Simulation summary

1. CeB4 (P4/mbm): RPBE enthalpy of formation -0.62 eV per atom
2. GeP4Rb4Se12 (Pca21): rev-vdW-DF2 enthalpy of formation -0.53 eV per atom
3. B1 CeN: PET-OMATPES (a learned potential that was trained on r2SCAN), at its own relaxed structure and not DFT's volume 16.0 A^3/atom; vs lab value: volume 15.73 Å³/atom (diffraction)
4. α-FeP4: MS2 length of lattice vector a 4.625 Å, lattice parameter b 13.626 Å, c-axis length 6.987 Å, ∠(a, c) 101.42 degrees
5. O8Te3Zn2 (C2/c): r2SCAN+rVV10 static dielectric constant κ 17.0; vs lab value: static permittivity 16.2 (ceramic, at 4.9 GHz)
6. LuMnO3 (P63cm): r2SCAN+U, Reuss's bound at 300 K compression modulus 166 GPa
7. Na2MoO4 (Fd-3m): HSEsol (remark: of the electrons alone, at long wavelengths) refraction index 1.66, optical anisotropy Δn 0.000; vs lab value: refractive index 1.714
8. ClO8Pb2Se2V (P21): DFT-PBE volume 16.8 A^3/atom; vs lab value: volume 15.75 Å³/atom (293 K, diffraction)
9. C15 ZrFe2 (Fd-3m): PBE+D3 compression modulus 167 GPa; vs lab value: bulk modulus 148.2 GPa (C15, 0.9% porosity, ultrasonic velocities)
10. Ba2GdInSe5 (Cmc21): DFT-PBEsol enthalpy of formation -1.65 eV per atom
11. fluorite-type LaH2 (Fm-3m): PBE+D3 length of lattice vector a 5.601 Å; vs lab value: a = 5.669 Å (X-ray powder camera)
12. rutile F2Mg: r2SCAN+rVV10 enthalpy of formation -3.87 eV per atom; vs lab value: formation enthalpy -1124.2 kJ/mol, or -3.8839 eV/atom (298 K)
13. half-Heusler BiErPd: PBE0 compression modulus 90 GPa
14. scheelite-type GeHfO4: BEEF-vdW enthalpy of formation -2.55 eV per atom
15. Co3Al2Si3O12 (Ia-3d): DFT-r2SCAN E_coh 5.98 eV per atom
16. wolframite InNbO4: DFT-r2SCAN C33 295 GPa, C44 69.9 GPa, C66 59.6 GPa
17. W (Im-3m): SCAN volume 15.6 A^3/atom; vs lab value: volume 15.85 Å³/atom (diffraction)
18. GdNi (Cmcm): BLYP site-resolved spin magnetic moment of Gd 6.96 μB, site-resolved spin magnetic moment of Ni 0.02 μB; vs lab value: ordered moment 0.12 μB (for Ni, roughly, spin and orbital parts together, opposite to the Gd moments, at 25 K, by x-ray magnetic circular dichroism, on a polycrystal)
19. Tl2Ba2CaCu2O8 (I4/mmm): B3LYP Debye temp. 331 K; vs lab value: Debye temperature 250 K (calorimetric, low-temperature limit, approximate)
20. helvite (Be3Mn4O12SSi3): B3LYP rigidity modulus μ of the isotropic aggregate 50.6 GPa, polycrystalline Young's modulus E 133 GPa, isotropic transverse contraction ratio 0.312, C11 173 GPa, C12 90.0 GPa, C13 90.0 GPa
21. C14 Al2Hf (P63/mmc): OFR2 volume 16.9 A^3/atom
22. BaS5Sn2 (Pccn): DFT-PBEsol enthalpy of formation -0.89 eV per atom
23. Ba2Cu4O8Y (Cmmm): r2SCANh enthalpy of formation -1.89 eV per atom
24. CrSb2 (Pnnm): DFT-PBE length of lattice vector a 6.040 Å, lattice parameter b 6.907 Å, c-axis length 3.315 Å; vs lab value: a = 6.027, b = 6.874, c = 3.272 Å (diffraction, on the paper's own axes)